Calculated properties

crystal & space group & case & theory & remark & result & observed \\
\hline
La4GeSi3 & Pmm2 & - & HISS & - & volume per atom 26.0 Å3/atom & - \\
SrNbNO₂ & P4mm & - & revPBE0 & - & volume per atom 14.4 Å3/atom & - \\
Mo₂Ru₃ & P3m1 & - & r2SCAN & - & lattice constant a 2.745 Å; lattice parameter c 22.09 Å; density 11.41 g/cc; average nearest-neighbor distance 2.682 Å; minimum first-shell coordination distance d_min of Mo 2.675 Å; longest Mo–neighbour distance in the first coordination sphere 2.941 Å & - \\
ordered NiZr₀.₆₂₅Ti₀.₃₇₅ & I4/mmm & +0.75% shear strain between [100] and [001] & EAM (force field) & - & energy relative to the unstrained structure 0.223 meV atom⁻¹; shear stress 0.635 GPa & - \\
Nb₄Si₄BiSb₃ & I4mm & - & TM & doubtful: it includes the strain energy of another functional's geometry & ΔE_f -0.53 eV atom⁻¹ & - \\
beta-CuGaO₂ & - & - & PET-OMat-S (machine-learned potential) & - & volume per atom 12.3 Å3/atom & volume = 11.90 Å³/atom (293 K, diffraction) \\
Ga₃Al₄As₄Sb₃ & R3m & - & PBEsol & - & directional harmonic mean hole mass ⟨1/m_h*⟩⁻¹ 0.128 m₀ & - \\
CrRh₄CoAl₂ & P4/mmm & - & LDA & - & magnetic moment per atom 0.68 μ_B/atom & - \\
Sn₄Si₇C & Pm & +2% biaxial strain in the (010) plane, other dimensions held & PBEsol & - & calculated bandgap energy 0.00 eV & - \\
C₃₄H₄₄ & P-1 & at 0.5 GPa & HSE06+D3 & - & calculated bandgap energy 2.15 eV & - \\
MgLi2GeS4 & I-42m & on the lattice of MgLi2SnS4 & PBEsol & - & bulk modulus 33 GPa & - \\
Fe₂Co₅Ni & I4/mmm & - & BEEF-vdW & - & volume per atom 11.2 Å3/atom & - \\
Sr₈SnPbO₁₂ & R-3 & +2% uniaxial strain along [11-20] & r2SCAN & - & volume per atom 16.0 Å3/atom & - \\
Ag₂Bi₂SeS₅ & Cm & at 3 GPa & r2SCAN & - & volume per atom 23.9 Å3/atom & - \\
Cu₅Ge & C2/m & - & PBEsol & - & volume per atom 11.8 Å3/atom & - \\
Ba₃ZnO₄ & Amm2 & - & MS1 & - & calculated bandgap energy 1.94 eV & - \\
In3PAs2 & Pm & Pm order with 44% unlike pairs & PET-OMat-S (machine-learned potential) & - & arithmetic mean of the Voigt and Reuss shear moduli 27.52 GPa; polycrystalline Young's modulus (Hill) 69.99 GPa; Poisson's ratio ν_H in the Hill approximation 0.271; calculated Vickers hardness (empirical relation) 4.156 GPa; longitudinal wave speed c_L in a polycrystal 4.151 km s⁻¹; polycrystalline transverse sound velocity 2.325 km s⁻¹ & - \\
SnReS₄ & C2/m & at 6 GPa & LDA & - & DOS near E_F (about ±0.2 eV) 0.570 states/eV per atom; maximum spin magnetic moment on a single atom 0.000 Bohr magnetons & - \\
Fe5Ge & P-3m1 & +0.5% biaxial strain in the (11-20) plane & PBEsol+DMFT & - & calculated bandgap energy 0.00 eV & - \\
LuFeNO & P4/mmm & spins up-up-down-down & AM05 & - & calculated bandgap energy 0.00 eV & - \\
TiMo₅Ge₂ & P-4m2 & at 12 GPa & SevenNet-0 (machine-learned potential) & - & volume per atom 14.6 Å3/atom & - \\
Ca3Zn2Ga & P-3m1 & - & MACE-MPA-0 (machine-learned potential) & - & bulk modulus 31 GPa & - \\
Pb₃CdSe₄ & P4/mmm & -1.5% uniaxial strain along [110] & HSE06 & - & calculated E_g (direct) 0.681 eV & - \\
Rb₄O₈ICl₃ & Imm2 & -2% uniaxial strain along [010] & PET-OMAD-S (machine-learned potential) & - & volume per atom 20.1 Å3/atom & - \\
Zr₃Se₂ & I4/mmm & at 1.5 GPa & GFN1-xTB (tight binding) & - & volume per atom 23.5 Å3/atom & - \\
VAg₆In & P4/mmm & - & HSE06 & not the ground state & DOS near E_F (about ±0.2 eV) 0.311 states/eV per atom; degree of spin polarisation around E_F -0.82 %; maximum spin magnetic moment on a single atom 3.071 Bohr magnetons & - \\
LiSn2Cl5 & P1 & - & r2SCAN & doubtful: it includes the strain energy of another functional's geometry & ΔE_f -1.32 eV atom⁻¹ & - \\
BaSrAgCuO₄ & Pmmm & - & r2SCAN & - & volume per atom 15.0 Å3/atom & - \\
MoAsP & Pca2₁ & +2% biaxial strain in the (001) plane & LDA & - & DOS near E_F (about ±0.4 eV) 0.278 states/eV per atom & - \\
ScNi₂Pt₂Au & Imm2 & +0.8% biaxial strain in the (001) plane & PBEsol & - & DOS near E_F (about ±0.2 eV) 0.834 states/eV per atom; energy relative to the unstrained structure 1.641 meV atom⁻¹; average in-plane stress (tensile positive) 2.259 GPa & - \\
Ni₆Ga₂Al & C2/m & - & PBEsol & - & DOS near E_F (about ±0.2 eV) 0.798 states/eV per atom & - \\
NbPd₇ & Fm-3m & at 3 GPa & PBEsol & - & bulk modulus 232 GPa & - \\